formula & space group & system & theory & cell volume per atom [Å^3/atom] & observed \\
\hline
lanthanum aluminum oxide (La₃AlO) & Pm3̄m, cubic & - & GGA-PBEsol & 25 & - \\
ruthenium zirconium germanide (Ru₄Zr₃Ge) & Im3̄m, cubic & - & r²SCAN & 16 & - \\
scandium silver fluoride (ScAgF₄) & P4/mmm, tetragonal & - & r²SCAN & 13 & - \\
lanthanum palladium tin arsenide (La₂Pd₂SnAs) & P6̄m2, hexagonal & - & r²SCAN & 24 & - \\
titanium tantalum silicide (TiTaSi₂) & Immm, orthorhombic & - & rev-vdW-DF2 & 15 & - \\
alpha-vanadium pentoxide & Pmmn, orthorhombic & - & MS1 & 13 & volume 12.91 Å³/atom (diffraction) \\
PbCdCu₂S₂Se₂ & C2, monoclinic & - & GGA-PBEsol & 23 & - \\
intermetallic TiNb₂ & P6₃/mmc, hexagonal & - & PET-OMat-S (machine-learned potential) & 18 & - \\
Ga₇N₂P₂As₃ & R3m, rhombohedral & (0001) in-plane biaxial strain of +0.75% & PET-OMat-S (machine-learned potential) & 20 & - \\
magnesium platinum palladium silicide (MgPtPdSi) & F4̄3m, cubic & - & SCAN+rVV10 & 14 & - \\
intermetallic FeIr₂Rh & I4̄m2, tetragonal & P = 6 GPa & HSE06 & 13 & - \\
AlB₂N₃ & I4̄m2, tetragonal & - & GGA-PBEsol & 7 & - \\
NaAgCdSnS4 & I-4 & - & r²SCAN & 26 & - \\
Hf₃Se₄Te₂ & C2/m, monoclinic & - & optB88-vdW & 27 & - \\
indium monotelluride & Immm, orthorhombic & - & GGA-PBEsol & 29 & InTe (Fm-3m): volume 29.22 Å³/atom (diffraction) \\
GeSiC & Imm2, orthorhombic & - & GGA-PBEsol & 14 & - \\
barium metaniobate & C2/m, monoclinic & under uniaxial strain of -0.8% in the [001] direction & HISS+SOC & 15 & unstrained BaNb2O6 (P21/c): volume 13.86 Å³/atom (diffraction) \\
CuNbO3 & C2/m & +1.6% biaxial strain in the (001) plane & r²SCAN & 14 & unstrained CuNbO3 (C2/m): volume 13.54 Å³/atom (diffraction) \\
Mg2AgGaS4 & I-42m & - & HSE06 & 22 & - \\
cubic tin dioxide & Pa3̄, cubic & under uniaxial strain of +1% in the [111] direction & N12 & 11 & unstrained SnO2 (P42/mnm): volume 11.92 Å³/atom (diffraction) \\
cesium strontium iridium hydride (CsSrIrH₆) & F4̄3m, cubic & - & GGA-PBEsol & 15 & - \\
Ta₈SiC₃ & P3̄m1, trigonal & - & SevenNet-l3i5 (machine-learned potential) & 15 & - \\
barium cadmium titanium selenide (BaCdTiSe₄) & P4/nbm, tetragonal & - & r²SCAN & 32 & - \\
beryllium zinc telluride (BeZn₂Te₃) & Imm2, orthorhombic & - & GGA-PBEsol & 26 & - \\